First-principles data

Q: What does r²SCAN+rVV10 give for Tl$_6$SI$_4$ (space group P4/mnc)?
A: The volume per atom is 36.5 Å³ per atom.
When it is measured, the volume is 36.69 Å³/atom (293 K, diffraction).

Task: estimate the DFT-r2SCAN result for MgCuLiF$_6$ (space group P-31c).
Answer: volume per atom 10.0 Å³ per atom

Task: estimate the DFT-PBE result for LaTeCl (space group P4/nmm).
Answer: volume per atom 28.9 Å³ per atom

Task: estimate the r²SCAN+U result for hexagonal caesium nickel fluoride.
Answer: volume per atom 17.6 Å³ per atom
In experiments on it, the volume is 17.60 Å³/atom (diffraction).

Q: What does r²SCAN+rVV10 give for AuI$_2$ (space group P2$_1$/c)?
A: The volume per atom is 32.7 Å³ per atom.

Q: What does DFT-HSE06 give for Cu$_4$SiS$_4$ (space group I-42m)?
A: The volume per atom is 17.5 Å³ per atom.

Q: What does DFT-r2SCAN give for B32 ZnLi?
A: The volume per atom is 14.2 Å³ per atom.
In the lab, ZnLi (Fd-3m) shows a volume of 15.14 Å³/atom (diffraction).

Task: estimate the r²SCAN+U result for TaCoBa$_2$O$_6$ (space group R-3m).
Answer: volume per atom 13.3 Å³ per atom

Q: What does DFT-r2SCAN give for Mg$_4$BaGe$_3$ (space group P4/mmm)?
A: The volume per atom is 23.4 Å³ per atom.

Q: What does r²SCAN+rVV10 give for Mn$_3$Cu$_4$Sr$_8$O$_{20}$ (space group P4/mmm)?
A: The volume per atom is 12.5 Å³ per atom.

Q: What does r²SCAN+rVV10 give for SnRb$_2$TeO$_6$ (space group P-31c)?
A: The volume per atom is 16.4 Å³ per atom.

Task: estimate the DFT-r2SCAN result for Fe$_2$MnSe$_4$ (space group I-4).
Answer: volume per atom 24.6 Å³ per atom

Q: What does r²SCAN+U give for scandium orthoniobate (space group P4/nbm)?
A: The volume per atom is 10.8 Å³ per atom.

Task: estimate the DFT-PBE result for SnHf$_2$S$_5$ (space group C2/m) (non-spin-polarized).
Answer: volume per atom 30.5 Å³ per atom

Task: estimate the DFT-r2SCAN result for TiLi$_3$Cl$_6$ (space group Pmma).
Answer: volume per atom 20.2 Å³ per atom

Q: What does r²SCAN+rVV10 give for Cs4Au2O (space group Pmma)?
A: The volume per atom is 37.6 Å³ per atom.

Q: What does r²SCAN+rVV10 give for AuRbBr$_3$Cl (space group C2)?
A: The volume per atom is 31.2 Å³ per atom.

Task: estimate the r²SCAN+rVV10 result for Nb$_2$RhCuO$_8$ (space group Imm2).
Answer: volume per atom 10.9 Å³ per atom

Task: estimate the r²SCAN+U+rVV10 result for tungsten(V) oxytribromide (space group P4$_2$/mnm).
Answer: volume per atom 25.4 Å³ per atom

Q: What does DFT-r2SCAN give for Ca3PdIn3Ga2 (space group P-62m)?
A: The volume per atom is 23.2 Å³ per atom.

Q: What does DFT-r2SCAN give for CuNaTeF (space group P4/nmm)?
A: The volume per atom is 20.5 Å³ per atom.

Q: What does r²SCAN+rVV10 give for Mn$_2$Cl$_5$ (space group C2/m)?
A: The volume per atom is 22.7 Å³ per atom.

Q: What does DFT-PBE give for lithium hexafluorobismuthate (space group R-3)?
A: The volume per atom is 15.3 Å³ per atom.
In experiments on it, the volume is 13.55 Å³/atom (diffraction).

Q: What does DFT-r2SCAN give for Sn$_2$Pt$_3$Sc$_3$ (space group P6$_3$/mcm)?
A: The volume per atom is 20.1 Å³ per atom.